With OFR2, we obtain for Hf2TiNi4Si4 (Immm) a D(E) averaged from about 0.4 eV below to about 0.4 eV above EF of 0.411 states/eV per atom. With r²SCAN+D3(BJ)-ATM, we obtain for the La_Hf defect in Zr₂HfS₄Se₂ (P3m1, #156) (sublattice concentration 1/4) (remark: doubtful) a total magnetization of the cell of 0.000 μ_B and a largest local magnetic moment (spin contribution) of 0.000 μ_B. Calculations on a (100)-oriented surface of SnKBr₃ (Cmcm, #63) (d_slab = 8.6 Å) with HISS yield a conduction band minimum below the vacuum level of 2.5 eV. With HSE06+D3(BJ), we obtain for Nb3Se2 (I4/mmm) (remark: doubtful: it includes the strain energy of another functional's geometry) a ΔHf of -0.7 eV/atom. With PET-OMat-S (machine-learned potential), we obtain for the (110) surface of CsUAuTe3 (Cmcm) (4.2 Å film) a surface energy σ of 0.4 J m-2. Calculations on a (001)-oriented surface of ordered Hf₀.₅Ti₀.₅WO₄ (Immm, #71) (d_slab = 3.4 Å) with PBEsol yield a surface energy σ of 1.4 J m-2. With PBEsol, we obtain for a neutral Ti-on-Zr antisite in Sr2ZrTiO6 (C2/m) (40-atom cell) a computed largest spacing between adjacent energy levels near the Fermi level of 2.301 eV and a computed HOMO-LUMO energy gap ΔEHL of 2.301 eV. With PBEsol, we obtain for Al₂Mo₄WTa (R3̄m, #166) a volume of 15 Å^3/atom. With PBEsol, we obtain for CdSiSbAs (I2₁2₁2₁, #24) a Voigt–Reuss–Hill shear modulus of 26.62 GPa, an E_VRH of 69.22 GPa, a frequency of the highest optical mode at Γ in the computed cell of 355.1 1/cm, a ΔE_mix vs. I4̄2d CdSiAs₂ and I4̄2d CdSiSb₂ of 23.89 meV/atom, a νH of 0.300 and an isotropic aggregate VP of 4.219 km s⁻¹. With WC, we obtain for the (100) surface of Mg2CdZnSe4 (I-42m) (8.9 Å film) a conduction band minimum below the vacuum level of 5.3 eV. Calculations on a (010)-oriented surface of Pd₃La₃Ge (Imm2, #44) (d_slab = 4.3 Å) with HSE06 yield a computed band-gap energy of 0.0 eV. With TM, we obtain for In₂Pt (Fm3̄m, #225) a D(E) averaged from about 0.4 eV below to about 0.4 eV above EF of 0.389 states/eV per atom. With PET-OMAD-S (machine-learned potential), we obtain for a (101̄0)-oriented surface of Cu₄BaAs₂ (R3̄m, #166) (d_slab = 4.8 Å) a surface energy σ of 0.9 J m-2. Calculations on Ga₄Co₂Fe (I4/mmm, #139) with r2SCAN (remark: doubtful) yield an a of 5.672 Å, a c-axis lattice parameter of 5.763 Å, a crystallographic density Dx of 8.108 g/cm³, a mean nearest-neighbour distance of 2.469 Å and an average bond length from Fe to its 8 closest atoms of 2.469 Å. Calculations on the (101) surface of ScZr5Ru4 (P4/mmm) (12.7 Å film) with PET-OMat-S (machine-learned potential) yield a surface energy σ of 1.9 J m-2. Calculations on the (100) surface of TiNb5 (Cmmm) (6.9 Å film) with HSEsol yield a work function φ of 4.8 eV. Calculations on In substituting for Cd (site 1 of 4) in Cd4Zn3Te7 (R3m) (1 in 12) with PET-OMat-S (machine-learned potential) yield a ΔE_sub of 0.6 eV. With LDA, we obtain for a (101̄0)-oriented surface of ordered YPt₂In₀.₅Ga₀.₅ (P3̄m1, #164) (d_slab = 3.8 Å) (remark: doubtful) a D(E) averaged from about 0.2 eV below to about 0.2 eV above EF of 0.588 states/eV per atom. Calculations on the Ag_Cu defect in PtCuCaO₄ (Imma, #74) (sublattice concentration 1/4) with PBEsol+DMFT yield a maximum long-time d-shell magnetic moment in the paramagnetic phase of 0.964 μ_B and a max. instantaneous d moment of 0.989 μ_B. Calculations on In₂Ba₃O₅Cl₂ (I4/mmm, #139) with r2SCAN yield an a of 4.254 Å and a c-axis lattice parameter of 25.13 Å. Experimentally, it has a = 4.236, c = 24.929 Å (diffraction). With PBEsol, we obtain for the (100) surface of Ti2Mo3 (C2/m) (19.0 Å film) a D(E) averaged from about 0.2 eV below to about 0.2 eV above EF of 1.065 states/eV per atom. With vdW-DF3-opt2, we obtain for BiNbTi₂Zr₄ (Amm2, #38) a volume of 21 Å^3/atom. Calculations on the Ti_Cu defect in chalcopyrite AlCuS₂ (sublattice concentration 1/8) with HSE06 (remark: doubtful: the moment doesn't fit the electron count, so bands are partly filled on this k-mesh) yield a computed largest spacing between adjacent energy levels near the Fermi level of 1.766 eV, a computed HOMO-LUMO energy gap ΔEHL of 0.000 eV, a total magnetization of the cell of 2.25 μ_B and a largest local magnetic moment (spin contribution) of 1.554 μ_B. Measurements on undoped AlCuS2 (chalcopyrite, I-42d) find a band gap of 3.5 eV (298 K). With PBEsol, we obtain for ZnMn₂C (R3m, #160) an a of 2.799 Å, a c-axis lattice parameter of 18.76 Å, a crystallographic density Dx of 7.327 g/cm³, a mean nearest-neighbour distance of 2.102 Å and a shortest interatomic distance of 1.923 Å.